GST-124 (space group R3m, rhombohedral), neutral Te vacancy defect (next to 3 Sb), 28-atom cell by rev-vdW-DF2 → calculated gap between the highest occupied and lowest unoccupied levels 0.129 eV
MgAl2SiO6 (space group P-3m1, trigonal), Ga-on-Mg substitution, 1 in 4 by PBE+D3(BJ) → lattice parameter a 2.948 Å, c lattice constant 13.48 Å, mean distance between the dopant and its 6 nearest neighbours 2.001 Å, ΔV_atom/V_atom -0.204 %
Ni2FePt (space group P4/mmm) by MACE-MPA-0 (machine-learned potential) → mean atomic volume 12.5 A^3/atom
C40 VSi2 (space group P6422), Ti substituting for V, 16.7% Ti by WC → density of states within about 0.4 eV of the Fermi energy 0.417 states/eV per atom
AgAl3 (space group Cmmm), Ga substituting for Al (next to 4 Ag and 8 Al), 1 in 24 by BLYP (remark: doubtful: it includes the strain energy of another functional's geometry) → substitutional energy 0.32 eV
TaPO5 (space group C2/c), As substituting for P, 1 in 4 by PBE (remark: doubtful: it includes the strain energy of another functional's geometry) → substitutional energy 4.44 eV
aluminium arsenide, Se-on-As substitution, 1 in 16 by PBE → lattice parameter a 5.736 Å, mean distance between the dopant and its 4 nearest neighbours 2.588 Å, ΔV_atom/V_atom -0.014 %
IrMoO5 (space group Amm2, orthorhombic) by PBEsol → density of states within about 0.4 eV of the Fermi energy 0.315 states/eV per atom
(11-20)-oriented In3P2Sb surface (space group P3m1, trigonal), 6.6 Å film by HSE06 → ionization potential (IP) 5.40 eV
delafossite CuRhO2 (space group R-3m, rhombohedral), Ni-on-Cu substitution, 1 in 7 by PBEsol → calculated width of the largest electronic gap close to EF 0.365 eV, calculated gap between the highest occupied and lowest unoccupied levels 0.000 eV; vs expt.: undoped CuRhO2 (3-layer polytype, R-3m): band gap = 1.9 eV (powder, absorption edge in diffuse reflectance)
(11-20)-oriented HfZrCN surface (space group P3m1, trigonal), 8.0 Å film by PBEsol → workfunction 3.56 eV
Ta2W2C3N (space group Fmm2, orthorhombic) by PBE → enthalpy of mixing ΔH_mix from the Pmm2 end members TaWN2 and TaWC2 -128.9 meV/atom
Sc2AlBiO6 (space group R3, rhombohedral) by MACE-MPA-0 (machine-learned potential) → compression modulus 142 GPa
Cs3RbH4 (space group Pm-3m) by PBEsol → mean atomic volume 29.7 A^3/atom
PtIn2 (space group Fm-3m), neutral Pt vacancy, 24-atom cell by WC → density of states within about 0.4 eV of the Fermi energy 0.438 states/eV per atom
TaMoC2 (space group P-6m2, hexagonal), neutral interstitial H atom, 36-atom cell, from the pure elements by LDA (remark: doubtful: it includes the strain energy of another functional's geometry) → defect formation energy -0.55 eV